Experimentally, FeInO3 (P63/mmc) has a volume of 11.67 Å³/atom (296 K, diffraction). Within r²SCAN, hexagonal FeInO3 [P63/mmc] is found to have a volume of 11.7 Å³ per atom.